Computed values

ZrVAg [P4/nmm] was studied in r2SCAN meta-GGA, where its a-axis length equals 3.088 Å, its cell parameter along the c axis equals 11.21 Å, its calculated density equals 7.766 g/cm³, its mean NN distance equals 2.758 Å, its minimum distance from Zr to its nearest neighbors equals 2.872 Å and its d_max from Zr to its first coordination shell equals 3.137 Å.
Within HSE06 hybrid DFT, 2-MnP4 [P-1] (-2% biaxial strain in the (010) plane) is found to have an a-axis length of 4.969 Å, a lattice parameter b of 5.800 Å, a cell parameter along the c axis of 5.698 Å, a calculated density of 4.311 g/cm³, a mean NN distance of 2.165 Å and a minimum distance from P to its nearest neighbors of 2.142 Å. When MnP4 (P-1) is measured, a = 5.861, b = 5.104, c = 5.836 Å (diffraction, on the paper's own axes). When unstrained MnP4 (triclinic 2-layer (2L), P-1) is measured, the density is 4.065 g/cm³ (298 K, X-ray density).
ordered In0.25Ga0.25Al0.5P [P-42m] (+2.4% [001] uniaxial strain) was studied in r2SCAN meta-GGA, where its a-axis length equals 5.538 Å, its cell parameter along the c axis equals 5.688 Å, its calculated density equals 3.450 g/cm³, its mean NN distance equals 2.403 Å, its minimum distance from In to its nearest neighbors equals 2.522 Å and its d_max from In to its first coordination shell equals 2.522 Å.
Within HSE06 hybrid DFT, ordered In0.75Al0.25P0.5As0.5 [Amm2] (+1.5% [001] uniaxial strain) is found to have an a-axis length of 4.138 Å, a lattice parameter b of 8.305 Å, a cell parameter along the c axis of 11.97 Å, a calculated density of 4.707 g/cm³, a mean NN distance of 2.502 Å and a minimum distance from P to its nearest neighbors of 2.458 Å.
SrSn2 [P-3m1] was studied in DFT (PBEsol), where its a-axis length equals 4.567 Å, its cell parameter along the c axis equals 5.302 Å, its calculated density equals 5.635 g/cm³ and its mean NN distance equals 3.048 Å.
Within r2SCAN meta-GGA, SnNb2O6 (tin niobate) [C2/c] is found to have an a-axis length of 17.17 Å, a lattice parameter b of 4.891 Å, a cell parameter along the c axis of 5.587 Å, a calculated density of 5.672 g/cm³, a mean NN distance of 1.909 Å and a conventional-cell β of 91.42 deg. Experiment gives SnNb2O6 (C2/c) a = 17.12 Å (film, 20 nm, X-ray diffraction, on the paper's own axes).
Within HSE06 hybrid DFT, SrCO3 (strontium carbonate) [R3m] (-0.75% [0001] uniaxial strain) is found to have an a-axis length of 5.144 Å, a cell parameter along the c axis of 8.553 Å, a calculated density of 3.752 g/cm³, a mean NN distance of 1.538 Å, a minimum distance from Sr to its nearest neighbors of 2.553 Å and a d_max from Sr to its first coordination shell of 2.744 Å. Experimentally, unstrained SrCO3 (Pnma) has a density of 3.7 g/cm³ (288 to 298 K).
Within r2SCAN meta-GGA, ordered Cd0.5Zn0.5O [I-42d] is found to have an a-axis length of 4.870 Å, a cell parameter along the c axis of 9.327 Å, a calculated density of 6.300 g/cm³ and a mean NN distance of 2.029 Å.
Within HSE06 hybrid DFT, ordered MgSnP1.5As0.5 [C2] (+0.75% equibiaxial strain in (001)) is found to have an a-axis length of 13.10 Å, a lattice parameter b of 5.971 Å, a cell parameter along the c axis of 5.927 Å, a calculated density of 3.653 g/cm³, a mean NN distance of 2.541 Å and a minimum distance from As to its nearest neighbors of 2.600 Å.
AgInC4N4 [P-43m] (at 3 GPa) was studied in r2SCAN meta-GGA, where its a-axis length equals 6.232 Å, its calculated density equals 2.242 g/cm³, its mean NN distance equals 1.344 Å, its minimum distance from Ag to its nearest neighbors equals 2.141 Å, its d_max from Ag to its first coordination shell equals 2.141 Å and its change in cell volume equals -7.761 %.
monoclinic WO3 [P21/c] (+2% uniaxial strain along [010]) was studied in DFT (PBEsol) (remark: doubtful: the cells may differ in a second way, such as a distortion that only some of them made, so their differences needn't come from the stated change), where its a-axis length equals 7.636 Å, its cell parameter along the c axis equals 10.74 Å, its minimum distance from W to its nearest neighbors equals 1.789 Å, its d_max from W to its first coordination shell equals 2.067 Å and its average Poisson strain equals -0.669 %. Experiment gives WO3 (monoclinic, P21/c) a = 7.297, b = 7.528, c = 7.68 Å (powder, P21/n setting, XRD Rietveld refinement, on the paper's own axes).
Within r2SCAN meta-GGA, InAs (indium arsenide) [P63/mmc] is found to have an a-axis length of 3.984 Å, a cell parameter along the c axis of 6.773 Å, a calculated density of 6.769 g/cm³, a mean NN distance of 2.856 Å and an average distance from In to its 6 nearest neighbors of 2.856 Å. Experiment gives InAs (zincblende, F-43m) a density of 5.667 g/cm³.
Zr4V3CrGe4 [C2/m] (at 5 GPa) was studied in r2SCAN meta-GGA, where its a-axis length equals 5.219 Å, its lattice parameter b equals 14.27 Å, its cell parameter along the c axis equals 5.220 Å, its calculated density equals 7.350 g/cm³, its mean NN distance equals 2.615 Å and its minimum distance from Ge to its nearest neighbors equals 2.569 Å.
BaAg2TiF8 [P2/m] (+1.5% biaxial strain in the (100) plane) was studied in r2SCAN meta-GGA, where its a-axis length equals 4.469 Å, its lattice parameter b equals 7.722 Å, its cell parameter along the c axis equals 5.591 Å, its calculated density equals 4.782 g/cm³, its mean NN distance equals 2.109 Å and its minimum distance from Ba to its nearest neighbors equals 2.603 Å.
Within r2SCAN meta-GGA, ordered MgSe0.5Te0.5 [I-42d] (-1.2% equibiaxial strain in (001)) is found to have an a-axis length of 6.136 Å, a cell parameter along the c axis of 12.56 Å, a calculated density of 3.584 g/cm³, a mean NN distance of 2.634 Å, a minimum distance from Se to its nearest neighbors of 2.585 Å and a d_max from Se to its first coordination shell of 2.585 Å.
Cs2SnBrCl3I2 [Fmm2] (+1% biaxial strain in the (100) plane) was studied in r2SCAN meta-GGA, where its a-axis length equals 10.41 Å, its lattice parameter b equals 11.40 Å, its cell parameter along the c axis equals 11.54 Å, its calculated density equals 3.998 g/cm³, its mean NN distance equals 2.886 Å and its minimum distance from Cs to its nearest neighbors equals 3.870 Å.
CdBi2Te2Se2 [C2] was studied in DFT (PBEsol), where its a-axis length equals 8.559 Å, its lattice parameter b equals 8.788 Å, its cell parameter along the c axis equals 7.054 Å, its calculated density equals 7.425 g/cm³, its mean NN distance equals 2.830 Å and its conventional-cell β equals 127.3 deg.
CsY2TlSe4 [P-6m2] was studied in HSE06 hybrid DFT, where its a-axis length equals 4.204 Å, its cell parameter along the c axis equals 16.10 Å, its calculated density equals 5.598 g/cm³ and its mean NN distance equals 3.030 Å.
Within r2SCAN meta-GGA, GaAl2N3 [Imm2] (at 6 GPa) is found to have an a-axis length of 3.093 Å, a lattice parameter b of 9.278 Å, a cell parameter along the c axis of 4.369 Å, a calculated density of 4.389 g/cm³, a mean NN distance of 1.879 Å and a minimum distance from N to its nearest neighbors of 1.867 Å.
Ag2ZnGeS4 [I-42m] was studied in r2SCAN meta-GGA, where its a-axis length equals 5.321 Å, its cell parameter along the c axis equals 12.12 Å, its calculated density equals 4.666 g/cm³, its mean NN distance equals 2.330 Å and its average distance from S to its 4 nearest neighbors equals 2.421 Å. Experiment gives it a = 5.75, c = 10.343 Å (tetragonal). Experiment gives Ag2ZnGeS4 (tetragonal) a density of 4.6799 g/cm³ (calculated from X-ray cell).
Within r2SCAN meta-GGA, Ta3Al2 [P4/mbm] is found to have an a-axis length of 6.941 Å, a cell parameter along the c axis of 3.478 Å, a calculated density of 11.83 g/cm³ and a mean NN distance of 2.583 Å.
Within r2SCAN meta-GGA, SrLaAg2Ge2 [P-3m1] is found to have an a-axis length of 4.498 Å, a cell parameter along the c axis of 8.556 Å, a calculated density of 6.506 g/cm³ and a mean NN distance of 2.840 Å.
Within r2SCAN meta-GGA, Ti2Co2NiAl [P2/m] is found to have an a-axis length of 4.123 Å, a lattice parameter b of 2.870 Å, a cell parameter along the c axis of 6.700 Å, a calculated density of 6.585 g/cm³, a mean NN distance of 2.511 Å and an average distance from Ti to its 8 nearest neighbors of 2.519 Å.
Within r2SCAN meta-GGA, CuHg2InSe4 [I-4] (+1% equibiaxial strain in (001)) is found to have an a-axis length of 6.080 Å, a cell parameter along the c axis of 11.72 Å, a calculated density of 6.862 g/cm³, a mean NN distance of 2.509 Å, a minimum distance from Hg to its nearest neighbors of 2.695 Å and a d_max from Hg to its first coordination shell of 2.696 Å.
Within r2SCAN meta-GGA, KClF6 [R-3] (remark: doubtful: two programs disagree under PBEsol) is found to have an a-axis length of 7.402 Å.
Within r2SCAN meta-GGA, RbAg2AuS2 [C2/m] is found to have an a-axis length of 10.40 Å, a lattice parameter b of 5.784 Å, a cell parameter along the c axis of 5.681 Å, a calculated density of 5.470 g/cm³, a mean NN distance of 2.563 Å and a conventional-cell β of 91.76 deg.
Within DFT (PBEsol), MgZnSe2 [R-3m] (-1% biaxial strain in the (0001) plane) is found to have an a-axis length of 3.757 Å, a cell parameter along the c axis of 18.71 Å, a calculated density of 5.394 g/cm³, a mean NN distance of 2.653 Å, a minimum distance from Mg to its nearest neighbors of 2.710 Å and a d_max from Mg to its first coordination shell of 2.710 Å.
Within r2SCAN meta-GGA, FeSeS [Pmn21] is found to have an a-axis length of 3.482 Å, a lattice parameter b of 5.588 Å, a cell parameter along the c axis of 4.610 Å, a calculated density of 6.179 g/cm³, a mean NN distance of 2.269 Å and a minimum distance from S to its nearest neighbors of 2.230 Å.
Within HSE06 hybrid DFT, ordered IrPTe0.75S0.25 [R3] (-3% equibiaxial strain in (0001)) is found to have an a-axis length of 8.117 Å, a cell parameter along the c axis of 10.63 Å, a calculated density of 10.74 g/cm³, a mean NN distance of 2.363 Å, a minimum distance from Ir to its nearest neighbors of 2.325 Å and a d_max from Ir to its first coordination shell of 2.590 Å.
YWN3 [P21/m] was studied in r2SCAN meta-GGA, where its a-axis length equals 5.718 Å, its lattice parameter b equals 3.631 Å, its cell parameter along the c axis equals 7.922 Å, its calculated density equals 6.681 g/cm³, its mean NN distance equals 1.968 Å and its conventional-cell β equals 107.9 deg.
Cs5HF4 [C2/m] was studied in r2SCAN meta-GGA, where its a-axis length equals 14.24 Å, its lattice parameter b equals 4.285 Å, its cell parameter along the c axis equals 10.52 Å, its calculated density equals 4.410 g/cm³, its mean NN distance equals 3.012 Å and its conventional-cell β equals 119.6 deg.
HgSnS [P3m1] was studied in DFT (PBEsol), where its a-axis length equals 3.993 Å, its cell parameter along the c axis equals 5.357 Å, its calculated density equals 7.889 g/cm³ and its mean NN distance equals 2.808 Å.